Calculations on Cs2HgTe2 (space group Pbam) with PET-MAD-S 1.6+D3(BJ) (machine-learned potential) (remark: without LO-TO splitting) yield a highest phonon wavenumber at q = 0 (without LO–TO splitting) of 212 cm^-1.
Calculations on trigonal MoV3Ti2N6 (space group P3m1) with MACE-MPA-0 (machine-learned potential) (remark: without LO-TO splitting) yield a highest phonon wavenumber at q = 0 (without LO–TO splitting) of 548 cm^-1.
With PET-OMat-S (machine-learned potential), we obtain for hexagonal CrBC (space group P-6m2) (remark: without LO-TO splitting) a highest phonon wavenumber at q = 0 (without LO–TO splitting) of 1077 cm^-1.
Experimentally, CuAlO2 (delafossite 3R, R-3m) has a highest zone-centre phonon of 773 cm⁻¹ (powder, 300 K, Raman spectroscopy). With optB88-vdW, we obtain for 2H-copper aluminum dioxide (space group P6_3/mmc) (remark: without LO-TO splitting) a highest phonon wavenumber at q = 0 (without LO–TO splitting) of 825 cm^-1.
Calculations on a 2D sheet of ordered W0.5Mo0.5Se2 (uniaxially strained in-plane by +2.25%, normal to a shortest lattice vector, remaining dimensions unchanged) with MACE-MPA-0 (machine-learned potential) (remark: without LO-TO splitting) yield a highest phonon wavenumber at q = 0 (without LO–TO splitting) of 312 cm^-1.
With PET-OMAD-S (machine-learned potential), we obtain for δ′-niobium(III) nitride (remark: without LO-TO splitting) a highest phonon wavenumber at q = 0 (without LO–TO splitting) of 656 cm^-1.
With PET-MAD-S 1.6 (machine-learned potential), we obtain for orthorhombic W3Ta (space group Ama2) (remark: without LO-TO splitting) a highest phonon wavenumber at q = 0 (without LO–TO splitting) of 239 cm^-1.
Calculations on tetragonal Si2CGe (space group P-4m2) (-1% equibiaxial strain in (001)) with PBE+D3(BJ) (remark: without LO-TO splitting) yield a highest phonon wavenumber at q = 0 (without LO–TO splitting) of 637 cm^-1.
With PET-OMat-S (machine-learned potential), we obtain for monoclinic ordered Ga0.6Al0.4P0.4Sb0.6 (space group Cm) (remark: without LO-TO splitting) a highest phonon wavenumber at q = 0 (without LO–TO splitting) of 390 cm^-1.
Calculations on monoclinic Sn2Ag5Li (space group Pm) with PET-MAD-S 1.6 (machine-learned potential) (remark: without LO-TO splitting) yield a highest phonon wavenumber at q = 0 (without LO–TO splitting) of 304 cm^-1.
With DFT (PBE), we obtain for tetragonal ordered HgS0.5Se0.5 (space group P-4m2) (uniaxially strained by +1% along [001]) (remark: without LO-TO splitting) a highest phonon wavenumber at q = 0 (without LO–TO splitting) of 212 cm^-1.
With PET-MAD-S 1.6 (machine-learned potential), we obtain for hexagonal AgK5S3 (space group P-62m) (in the unit cell of K5AgSe3) (remark: without LO-TO splitting) a highest phonon wavenumber at q = 0 (without LO–TO splitting) of 238 cm^-1.
When ZrO2 (P42/nmc) is measured, the highest zone-centre phonon is 648 cm⁻¹ (tetragonal, powder, Raman spectroscopy). With DFT (PBEsol), we obtain for tetragonal zirconium(IV) oxide (remark: without LO-TO splitting) a highest phonon wavenumber at q = 0 (without LO–TO splitting) of 641 cm^-1.
Calculations on rhombohedral AgNiAl2 (space group R3m) with MACE-MPA-0 (machine-learned potential) (remark: without LO-TO splitting) yield a highest phonon wavenumber at q = 0 (without LO–TO splitting) of 305 cm^-1.
Calculations on NiRu (space group P4/mmm) (on the lattice of NiFe) with DFT (PBEsol) (remark: without LO-TO splitting) yield a highest phonon wavenumber at q = 0 (without LO–TO splitting) of 316 cm^-1.
With DFT (PBEsol), we obtain for HfSi (space group Cmmm) (on the lattice of TiSi) (remark: without LO-TO splitting) a highest phonon wavenumber at q = 0 (without LO–TO splitting) of 413 cm^-1.
Calculations on orthorhombic ruthenium diboride with MACE-MPA-0 (machine-learned potential) (remark: without LO-TO splitting) yield a highest phonon wavenumber at q = 0 (without LO–TO splitting) of 688 cm^-1.
With EAM (force field), we obtain for rhombohedral AuCu3Mg2 (space group R-3m) (remark: doubtful: it relaxed to a cell whose proportions differ from the given one's by over 8%; without LO-TO splitting) a highest phonon wavenumber at q = 0 (without LO–TO splitting) of 258 cm^-1.
With PET-OMAD-S (machine-learned potential), we obtain for MoTaN2 (space group P4/mmm) (remark: without LO-TO splitting) a highest phonon wavenumber at q = 0 (without LO–TO splitting) of 513 cm^-1.
With PBE+D3(BJ), we obtain for α-LiGaO2 (space group R-3m) (remark: without LO-TO splitting) a highest phonon wavenumber at q = 0 (without LO–TO splitting) of 563 cm^-1.
Calculations on V2H (space group C222) with DFT (PBE) (remark: without LO-TO splitting) yield a highest phonon wavenumber at q = 0 (without LO–TO splitting) of 1509 cm^-1.
With DFT (PBEsol), we obtain for cubic tripotassium bismuthide (remark: without LO-TO splitting) a highest phonon wavenumber at q = 0 (without LO–TO splitting) of 112 cm^-1.
With PET-OMat-S (machine-learned potential), we obtain for Zr2GaSi3 (space group C2/m) (remark: without LO-TO splitting) a highest phonon wavenumber at q = 0 (without LO–TO splitting) of 403 cm^-1.
Calculations on trigonal Bi2Mg2Ca (space group P-3m1) (uniaxially strained by +1.5% along [0001]) with DFT (PBEsol) (remark: without LO-TO splitting) yield a highest phonon wavenumber at q = 0 (without LO–TO splitting) of 231 cm^-1.